DFT results

w-BN, (112̄0) facet, 3.8 Å slab
functional: revPBE
valence band maximum below the vacuum level: 6.08 eV

tetragonal Cr₂In [I4/mmm, #139], (101) facet, 8.6 Å slab
functional: DFT-LDA
DOS within ~0.2 eV of E_F: 0.760 states/eV per atom

monoclinic HfSSe [C2/m, #12], 2D form, N = 3 layers
functional: HSE06@PBE
calculated band-gap energy: 1.26 eV

ScF3 [Pm-3m], neutral F vacancy, 32-atom cell, Sc-rich
functional: vdW-DF-cx
remark: doubtful: it includes the strain energy of another functional's geometry
defect formation energy: 1.26 eV

monoclinic ordered Hf₀.₅Ti₀.₅Ge₀.₅Si₁.₅ [C2, #5]
functional: r2SCAN meta-GGA
average volume per atom: 15.5 A^3/atom

trigonal Al₃P₂As [P3m1, #156], neutral P self-interstitial (Pᵢ), -1.2% biaxial strain in the (0001) plane (cubic {111}), 24-atom supercell
functional: DFT (PBE)
total magnetic moment per cell: 1 μB
largest atomic spin magnetic moment: 0.152 μB

trigonal PtCo₂Ni [P3m1, #156], Fe substituting for Pt (Fe_Pt), Fe doping level: 25%
functional: DFT-LDA
DOS within ~0.4 eV of E_F: 1.056 states/eV per atom
electron spin polarization in an energy window around E_F: -46.86 %
total magnetic moment per cell: 19.06 μB
largest atomic spin magnetic moment: 2.549 μB

L10 MnGa [P4/mmm], (110) surface, 3.8 Å film
functional: PET-OMat-S (machine-learned potential)
surface formation energy: 1.29 J m⁻²

tetragonal ordered FeS₀.₅Se₀.₅ [P4mm, #99], 2D form, 1 monolayer
functional: DFT-LDA
remark: doubtful
workfunction: 5.04 eV

rhombohedral SiC₃ [R3m, #160], (112̄0) facet, 5.6 Å slab
functional: DFT (PBEsol)
valence band maximum below the vacuum level: 5.11 eV

orthorhombic ordered Sn₀.₂₅Ge₀.₂₅Si₀.₅O₂ [Imm2, #44], neutral missing O atom (v_O) (site 3 of 4), 36-atom simulation cell
functional: HSE06@PBE
calculated largest eigenvalue gap in the neighborhood of the Fermi level: 3.192 eV
calculated HOMO-LUMO energy gap ΔE_HL: 3.192 eV

monoclinic In₂AlPSb₂ [Cm, #8]
functional: DFT (PBEsol)
cell parameter a: 14.36 Å
b: 4.366 Å
c lattice constant: 6.153 Å
calculated density: 5.041 g/cc
avg. NN distance r_NN: 2.531 Å
conventional-cell β: 114.9 deg

R-MnO₂, (100) facet, 9.0 Å slab
functional: DFT-LDA
remark: not the ground state
largest atomic spin magnetic moment: 2.346 μB

monoclinic NbW₂Si₆ [C2/m, #12], (110) facet, 8.6 Å slab
functional: DFT (PBE)
workfunction: 4.72 eV

Cu2ZnSnS4 [I-42m], Bi substituting for Sn, 1 in 4
functional: DFT (PBEsol)
remark: doubtful: it includes the strain energy of another functional's geometry
ΔE_sub: 1.15 eV

tetragonal Sr₂NiMoO₆
functional: DFT (PBE)
remark: not the ground state
cell parameter a: 5.571 Å
c lattice constant: 7.986 Å
calculated density: 5.705 g/cc
avg. NN distance r_NN: 2.078 Å
min. internuclear distance: 1.929 Å
measured: a = 5.549, c = 7.896 Å (diffraction)

AuCu3-type YIn₃ [Pm3̄m, #221], neutral In-on-Y antisite defect (In_Y), 32-atom simulation cell
functional: r2SCAN meta-GGA
remark: doubtful
DOS within ~0.4 eV of E_F: 0.393 states/eV per atom

monoclinic ordered Hf₀.₅Zr₀.₅GeO₄ [C2, #5], neutral missing Ge atom (v_Ge) (site 2 of 2), 24-atom simulation cell
functional: r2SCAN meta-GGA
total magnetic moment per cell: 4 μB
largest atomic spin magnetic moment: 0.692 μB

orthorhombic RhPtO₄ [Cmmm, #65], neutral missing O atom (v_O) (next to 2 Pt and 1 Rh), relative to the pure elements, supercell of 24 atoms
functional: SevenNet-l3i5 (machine-learned potential)
defect formation energy: 1.96 eV

hexagonal MoN [P6₃/mmc, #194], Bi substituting for Mo (Bi_Mo) (site 1 of 2), sublattice concentration 1/16
functional: DFT (PBEsol)
remark: doubtful: it includes the strain energy of another functional's geometry
ΔE_sub: 6.64 eV

tetragonal B₂NAs [P4̄m2, #115], Te substituting for As (Te_As), sublattice concentration 1/8
functional: DFT (PBEsol)
calculated HOMO-LUMO energy gap ΔE_HL: 0.000 eV

orthorhombic RhCo [Pmmn, #59]
functional: DFT-LDA
lowest Γ-point phonon frequency excluding acoustic modes (imaginary reported as negative): 145.3 1/cm

BaCO3 [R3m], (11-20) surface, 8.1 Å film
functional: PET-MAD-S 1.6 (machine-learned potential)
surface formation energy: 0.56 J m⁻²

B2 ScCu [Pm-3m]
functional: DFT (PBE)
DOS within ~0.4 eV of E_F: 0.840 states/eV per atom

monoclinic Bi₄AsTe₄Br [C2/m, #12]
functional: r²SCAN+rVV10
enthalpy of formation: -0.27 eV per atom

Ni2PdSb4 [C2/m]
functional: DFT (PBE)
remark: doubtful: it includes the strain energy of another functional's geometry
enthalpy of mixing ΔH_mix from the C2/m end members Ni₃Sb₄ and Pd₃Sb₄: 4.184 meV per atom

L12 ScPt3 [Pm-3m], (111) surface, 9.2 Å film
functional: rev-vdW-DF2
remark: doubtful: it includes the strain energy of another functional's geometry
surface formation energy: 2.14 J m⁻²

Cu2SSe [P3m1]
functional: DFT (PBEsol)
DOS within ~0.4 eV of E_F: 0.324 states/eV per atom

trigonal ordered Ga₀.₂₅Al₀.₇₅N [P3m1, #156], (112̄0) facet, 7.8 Å slab
functional: PBE0@PBE
valence band maximum below the vacuum level: 6.93 eV

rhombohedral ordered Hf₀.₅Zr₀.₅C [R3̄m, #166], neutral missing Hf atom (v_Hf), +1% biaxial strain in the (0001) plane (cubic {111}), 32-atom supercell
functional: DFT (PBEsol)
DOS within ~0.4 eV of E_F: 0.299 states/eV per atom

InAlAsSb [R3m], neutral In-on-As antisite, 28-atom cell
functional: PBE+D3
remark: doubtful: the moment doesn't fit the electron count, so bands are partly filled on this k-mesh
total magnetic moment per cell: 1.044 μB
largest atomic spin magnetic moment: 0.289 μB

rhombohedral Au₄Ag [R3̄m, #166], (101̄1) facet, 5.0 Å slab
functional: DFT (PBEsol)
DOS within ~0.2 eV of E_F: 0.302 states/eV per atom